Simulation summary

Ta5Nb5W2 (C2/m) / r²SCAN / a 9.842 Å / lattice parameter b 4.624 Å / c-axis length 9.822 Å
NbBi2NaO6 (P21/c, no. 14), (010) surface, 9.1 Å film / MACE-MPA-0 (machine-learned potential) / surface energy per unit area 0.46 J/m²
Zn5Rh6B (Immm, no. 71), (001) surface, 12.2 Å film / r²SCAN / surface energy per unit area 1.74 J/m²
Mg2CaN2 (P-3m1, no. 164), nitrogen-site bismuth, 1 in 12 / HSE / theoretical largest gap near EF 1.890 eV / theoretical occupied-unoccupied gap 1.890 eV [lab value: undoped Mg2CaN2 (P-3m1): band gap 3.25 eV (powder, optical reflectance)]
Co3Cu3Te8 (R-3m), neutral Co vacancy, 28-atom cell, from the pure elements / r²SCAN / defect formation energy 1.37 eV
CsCl2 (I4/mmm, no. 139), (100) surface, 9.4 Å film / HSE / theoretical lowest direct band-gap energy E_dir 3.517 eV
HgCaBr2 (R-3m, no. 166) / PET-OMat-S (machine-learned potential) / E_form -1.63 eV atom⁻¹
Ta2W3 (R-3m), (11-20) surface, 9.0 Å film / PET-OMat-S (machine-learned potential) / surface energy per unit area 2.91 J/m²